wurtz-stannite Cu2CdSiS4 by r2SCAN+rVV10 -> atomic volume 19 Å³/atom; vs lab value: volume = 19.24 Å³/atom (diffraction)
Ca3Mn2Ge3O12 garnet in I41/a by r2SCAN+U -> atomic volume 12 Å³/atom; vs lab value: volume = 11.68 Å³/atom (diffraction)